Calculated properties

Q: What does r²SCAN give for Hf substituting for Fe in FeSi (space group Pm-3m) (1 in 16)?
A: The substitution energy is 3.8 eV.

Q: What does HISS give for SnAs (space group P63/mmc)?
A: The calculated energy gap is 0.0 eV.

Q: What does r2SCAN+SOC give for a neutral N interstitial in Nb5Mo5Si6 (space group P1) (32-atom cell)?
A: The electronic DOS in a window of about ±0.4 eV centered on the Fermi energy is 0.551 states/eV per atom.

Q: What does BEEF-vdW give for a (10-11) slab of trigonal Al$_2$Cu$_3$Pd$_4$ (space group P-3m1, no. 164) (9.9 Å film) (remark: doubtful)?
A: The electronic DOS in a window of about ±0.2 eV centered on the Fermi energy is 0.415 states/eV per atom.

Task: estimate the HSE result for a neutral C interstitial in Si5C3 (space group P3m1) (32-atom cell, Si-rich) (remark: doubtful: it includes the strain energy of another functional's geometry).
Answer: formation enthalpy 1.8 eV

Task: estimate the HSE result for a (10-10) slab of rhombohedral Ni$_3$Co (space group R-3m, no. 166) (5.6 Å film) (remark: doubtful: the cells may be in different spin or electronic states, so their differences needn't come from the stated change).
Answer: magnetic moment 1.2 μB/atom

Q: What does r²SCAN give for Au substituting for Mg in MgHg2Zn2Te5 (space group I-4m2) (1 in 5)?
A: The lattice parameter along the a axis is 4.475 Å, the lattice parameter c is 32.04 Å, the mean dopant–neighbour distance over the 4 closest atoms is 2.739 Å and the ΔV$_{atom}$/V$_{atom}$ is -0.576 %.

Q: What does r2SCAN+SOC give for a platinum-on-copper substitution (Pt$_{\mathrm{Cu}}$) (site 4 of 4) in tetragonal Cu$_2$Ag$_3$ (space group P4mm, no. 99) (1 in 16) (remark: doubtful: it includes the strain energy of another functional's geometry)?
A: The substitution energy is -0.7 eV.

Task: estimate the HISS result for a rubidium-on-barium substitution (Rb$_{\mathrm{Ba}}$) in NiAs-type BaO (space group P6$_3$/mmc, no. 194) (1 in 18).
Answer: calculated maximum bandgap in the neighbourhood of the Fermi energy 4.519 eV, calculated electronic gap between occupied and empty levels 0.000 eV, total magnetic moment per cell 1 μ_B and max. atomic spin moment m$_s$ 0.082 μ_B
As measured, undoped BaO (rocksalt, Fm-3m) has a band gap of 4.0 eV.

Q: What does r²SCAN give for monoclinic Sn$_3$InIr$_2$Ca$_2$ (space group Cm, no. 8)?
A: The mean atomic volume is 22 Å^3/atom.

Task: estimate the HISS+SOC result for Au substituting for Al (next to 10 Al and 2 Mo) in MoAl5 (space group C2/c) (1 in 30).
Answer: electronic DOS in a window of about ±0.4 eV centered on the Fermi energy 0.145 states/eV per atom

Q: What does PBEsol+DMFT give for a neutral vacant oxygen site (Va$_{\mathrm{O}}$) in cubic FeK$_2$O$_6$I (space group Fm-3m, no. 225) (40-atom cell) (remark: not the ground state)?
A: The largest long-lived d-shell local moment in the paramagnetic state is 4.673 μ_B and the maximum short-time (τ = 0) d-shell moment is 4.706 μ_B.

Task: estimate the r²SCAN result for a (100) slab of tetragonal Al$_3$Ag (space group P4/nmm, no. 129) (7.2 Å film) (remark: doubtful).
Answer: electronic DOS in a window of about ±0.2 eV centered on the Fermi energy 0.428 states/eV per atom

Q: What does GGA-PBEsol give for a cerium-on-aluminum substitution (Ce$_{\mathrm{Al}}$) in Rh2O3(II)-type Al$_2$O$_3$ (1 in 16)?
A: The lattice parameter along the a axis is 7.146 Å, the b lattice parameter is 4.894 Å, the lattice parameter c is 5.039 Å, the mean dopant–neighbour distance over the 6 closest atoms is 2.286 Å and the ΔV$_{atom}$/V$_{atom}$ is 5.233 %.

Q: What does SevenNet-0 (machine-learned potential) give for a mercury-on-cadmium substitution (Hg$_{\mathrm{Cd}}$) in tetragonal ZnCdSi$_2$P$_4$ (space group I-4, no. 82) (1 in 5)?
A: The substitution energy is 0.5 eV.

Task: estimate the SevenNet-0 (machine-learned potential) result for tetragonal Ni$_2$Ta$_3$ (space group I4/mmm, no. 139).
Answer: lowest zone-center optical phonon frequency (negative if imaginary) 74.62 cm^-1

Task: estimate the HSE12s result for a (10-10)-oriented film of Sn$_4$AuCo (about 8 Å thick ({211} on the underlying cubic axes)).
Answer: work function Φ 4.5 eV

Q: What does r2SCAN+rVV10 give for a (110) slab of tetragonal Al$_2$InIr$_3$ (space group P4/mmm, no. 123) (10.5 Å film) (remark: doubtful: it includes the strain energy of another functional's geometry)?
A: The surface energy is 2.3 J/m^2.

Q: What does r2SCAN+D3(BJ)-ATM+SOC give for a (010) slab of orthorhombic Al$_5$CuPtSr (space group Imm2, no. 44) (7.3 Å film) (remark: doubtful)?
A: The electronic DOS in a window of about ±0.2 eV centered on the Fermi energy is 0.546 states/eV per atom.

Q: What does r²SCAN give for tetragonal GaAl$_7$Cd$_6$Pt$_2$Sr$_4$ (space group I-42m, no. 121)?
A: The enthalpy of formation is -0.4 eV atom⁻¹.

Q: What does r2SCAN+D3(BJ) give for neutral interstitial gallium (Ga$_{\mathrm{i}}$) in monoclinic Al$_5$GaIn$_2$N$_8$ (space group Cm, no. 8) (32-atom cell, from the pure elements) (remark: doubtful: it includes the strain energy of another functional's geometry)?
A: The formation enthalpy is 7.6 eV.

Q: What does GGA-PBEsol give for an aluminum-on-cadmium substitution (Al$_{\mathrm{Cd}}$) in monoclinic CdCu$_2$GeSe$_4$ (space group Pc, no. 7) (1 in 4)?
A: The calculated maximum bandgap in the neighbourhood of the Fermi energy is 0.508 eV and the calculated electronic gap between occupied and empty levels is 0.000 eV.
As measured, undoped CdCu2GeSe4 (tetragonal stannite, I-42m) has a band gap of 1.2 eV (single crystal, 300 K, optical absorption).

Task: estimate the MACE-MPA-0 (machine-learned potential) result for the (010) surface of SrLaGa2 (space group P21/m) (10.8 Å film).
Answer: surface energy 0.7 J/m^2

Q: What does GGA-PBEsol give for a (100) slab of tetragonal Co$_3$Si (space group I4/mmm, no. 139) (3.5 Å film)?
A: The work function Φ is 4.8 eV.

Task: estimate the LDA result for a (110) slab of cubic Fe$_2$MnGe (space group F-43m, no. 216) (4.0 Å film).
Answer: work function Φ 4.7 eV

Q: What does SCAN+rVV10 give for a neutral vacant lanthanum site (Va$_{\mathrm{La}}$) in double perovskite La$_2$MgGeO$_6$ (30-atom cell)?
A: The total magnetic moment per cell is 3 μ_B and the max. atomic spin moment m$_s$ is 0.569 μ_B.

Task: estimate the r2SCAN+D3(BJ)-ATM result for triclinic Ga$_2$Zn$_3$MgP$_2$N$_8$ (space group P1, no. 1).
Answer: ⟨ε$_∞$⟩ 4.875 and mean long-wavelength refractive index 2.208

Task: estimate the GGA-PBEsol result for a (001) slab of orthorhombic RuV$_3$ (space group Cmcm, no. 63) (10.4 Å film).
Answer: electronic DOS in a window of about ±0.2 eV centered on the Fermi energy 0.962 states/eV per atom

Task: estimate the r²SCAN result for orthorhombic Au$_2$Ca$_2$Ba (space group Cmc2$_1$, no. 36).
Answer: electronic DOS in a window of about ±0.4 eV centered on the Fermi energy 0.683 states/eV per atom

Q: What does HSE give for a molybdenum-on-silicon substitution (Mo$_{\mathrm{Si}}$) (site 2 of 2) in kyanite (Al$_2$SiO$_5$) (space group P-1, no. 2) (1 in 4)?
A: The lattice parameter along the a axis is 5.599 Å, the b lattice parameter is 7.248 Å, the lattice parameter c is 7.975 Å, the mean dopant–neighbour distance over the 4 closest atoms is 1.879 Å and the ΔV$_{atom}$/V$_{atom}$ is 3.796 %.

Task: estimate the r²SCAN result for an aluminum-on-zinc substitution (Al$_{\mathrm{Zn}}$) (site 2 of 3) in monoclinic Zn$_3$Cd$_2$Mg$_3$Se$_8$ (space group Pm, no. 6) (1 in 6) (remark: doubtful).
Answer: substitution energy 1.1 eV

Q: What does HSE give for NbNi4Al5 (space group P4/mmm)?
A: The electronic DOS in a window of about ±0.2 eV centered on the Fermi energy is 0.283 states/eV per atom.